DFT results

RbSc22C17 in #2 / DFT (r2SCAN) / cell volume per atom: 15.6 Å³/atom
CaMg15Ge16AsN31 in #1 / r²SCANh / calculated band gap with SOC: 3.12 eV / calculated density: 4.48 g/cc / signed distance to the hull of all other phases (positive above): 61 meV atom⁻¹
Li2PdSn(210) surface in #216 / DFT (r2SCAN) / electron work function: 3.70 eV
Ba2Mg2Bi3(100) surface in #12 / DFT (r2SCAN) / non-dissociative CH4 adsorption energy with the r2SCAN functional: -0.16 eV
Sr3SnO5 in Imma / hybrid DFT (HSE06) / calculated bandgap: 4.45 eV
Fe5Pd in #65 / DFT (r2SCAN) / modulus of elasticity in shear: 58 GPa / Young's modulus: 156 GPa
Ca2BeSb2 in #122 / hybrid DFT (HSE06) / calculated Eg^dir: 1.10 eV / calculated band gap with SOC: 0.51 eV
In8Te(01-12) surface in #164 / r²SCAN+rVV10 / surface energy σ: 0.48 J m-2
LaGaN2 in #129 / DFT (r2SCAN) / calculated density: 7.09 g/cc / cohesive energy (E_coh): 5.04 eV/atom / Fermi-level density of states: 0.073 per eV per atom
CaLuSi2 in #59 / DFT (r2SCAN) / E_f: -0.71 eV/atom
Ti3Pd5In in #123 / DFT (r2SCAN) / modulus of elasticity in shear: 29 GPa / Young's modulus: 83 GPa
NbMn2Co4Bi4 in #123 / DFT (r2SCAN) / net magnetization: 1.04 μB/atom
KAl7Si2F30 in #148 / DFT (r2SCAN) / net magnetization: 0.00 μB/atom
Sr2Pa2O7(001) surface in #4 / DFT (r2SCAN) / E_vac − E_VBM: 5.23 eV
Cs2AuH2 in #128 / r²SCAN+rVV10 / energy barrier for interlayer sliding: 0.04 meV Å⁻² / barrier height for layer gliding (at the higher-barrier gap where there are two): 0.04 meV Å⁻²
GaTeI(20-1) surface in #14 / r²SCAN+D4 / surface energy σ: 0.18 J m-2
MgTaCN in #123 / DFT (r2SCAN) / calculated density: 9.09 g/cc / signed distance to the hull of all other phases (positive above): 128 meV atom⁻¹ / cohesive energy (E_coh): 6.29 eV/atom / Fermi-level density of states: 0.06 per eV per atom
TlCu5S3 in #63, element: Cu, temperature: 600, vacancies: 0 / PET-MAD corrected by r²SCAN, by classical dynamics / base-10 logarithm of the tracer self-diffusion coefficient of copper at 600 K with no defects introduced (value or upper bound): -5.26 log₁₀ of cm²/s / activation energy of copper self-diffusion in the defect-free crystal from molecular dynamics with a DFT-corrected interatomic potential: 0.20 eV
ZrNb2S6 in P63/mcm / r²SCAN+rVV10 / bulk modulus: 46 GPa
NbN in #221 / DFT (r2SCAN) / cell volume per atom: 12.7 Å³/atom; vs observed: NbN (Fm-3m): volume 10.47 Å³/atom (diffraction)
Be3B13N15 in #160 / DFT (r2SCAN) / clamped-ion permittivity ε∞ computed with the r2SCAN functional: 4.53
FeB-type LaSi / DFT (r2SCAN) / average energy of a set of vacancies: 1.76 eV
Ba2Ti3O8(001) surface in #65 / DFT (r2SCAN) / surface energy σ: 0.95 J m-2
FeCo4Al3 in #229 / DFT (r2SCAN) / calculated bandgap: 0.00 eV